Ga₅P₂As₃ (Imm2), (100)-oriented surface, film thickness 7.9 Å; WC; ionisation energy: 5.03 eV
In₅PAs₄ (I4̄m2), (100)-oriented surface, film thickness 6.4 Å; DFT-PBEsol; ionisation energy: 4.95 eV
Bi₂Sb₂Se₃Te₃ (Cm), freestanding sheet, 1L; DFT (LDA) (remark: doubtful); ionisation energy: 5.56 eV
In₂Al₃P₅ (Imm2), (100)-oriented surface, film thickness 8.0 Å; HSE06@PBE; ionisation energy: 6.04 eV
monoclinic ZnWO₄, (001)-oriented surface, film thickness 4.9 Å; DFT-PBE; ionisation energy: 7.85 eV
BaGa2As2 (P21/c), (010) surface, 20.2 Å film; DFT-PBE; ionisation energy: 4.18 eV
Ge₂N₂O, slab cut parallel to the (110) plane, ~9 Å thick; DFT-PBE; ionisation energy: 6.82 eV
cassiterite (SnO₂), (001)-oriented surface, film thickness 6.4 Å; DFT-r2SCAN; ionisation energy: 7.24 eV [experimental value: SnO2 (rutile, P42/mnm): ionisation energy 8.5 eV]
2H-WTe2 (P63/mmc), sheet, 3 layers; rev-vdW-DF2; ionisation energy: 4.85 eV
NaAsF6 (Fm-3m), (001) surface, 4.0 Å film; DFT-HSE06; ionisation energy: 11.28 eV
CdZn₄S₅ (R3m), (112̄0)-oriented surface, film thickness 7.7 Å; DFT-r2SCAN; ionisation energy: 6.31 eV
15R-ZnS (R3m), (112̄0)-oriented surface, film thickness 7.7 Å; PBE+D3(BJ); ionisation energy: 6.07 eV [experimental value: ZnS (phase not stated): ionisation energy 7.5 eV (photothreshold)]
In3PAs2 (Imm2), (100) surface, 6.4 Å film; DFT-PBEsol; ionisation energy: 5.01 eV
LuN (Fm-3m), (001) surface, 9.5 Å film; DFT-PBE; ionisation energy: 3.28 eV
HfSiC₂ (R3m), (112̄0)-oriented surface, film thickness 5.0 Å; DFT-PBE; ionisation energy: 3.69 eV
GaSe, freestanding sheet; PBE0@PBE; ionisation energy: 6.53 eV
HgCd₂S₂Se (P3m1), (112̄0)-oriented surface, film thickness 4.2 Å; PBE+D3(BJ); ionisation energy: 5.66 eV
In₃GaP₄ (Cm), (010)-oriented surface, film thickness 4.1 Å; DFT-PBEsol; ionisation energy: 5.65 eV
NaNCO (R3m), (112̄0)-oriented surface, film thickness 5.2 Å; HSE06@PBE; ionisation energy: 6.92 eV
YAlO₃ (R3̄c), (112̄0)-oriented surface, film thickness 10.6 Å; PBE0@PBE; ionisation energy: 8.13 eV
NbVO₅ (Cm), (010)-oriented surface, film thickness 3.7 Å; DFT-PBE; ionisation energy: 6.56 eV
Y₂Sc₂InN₅ (I4/mmm), (110)-oriented surface, film thickness 9.5 Å; DFT (LDA); ionisation energy: 3.84 eV
Cd5SSe2Te2 (R3m), (11-20) surface, 6.7 Å film; DFT-PBE; ionisation energy: 5.52 eV
O'3-NaNiO₂, (100)-oriented surface, film thickness 7.5 Å; DFT-r2SCAN; ionisation energy: 5.79 eV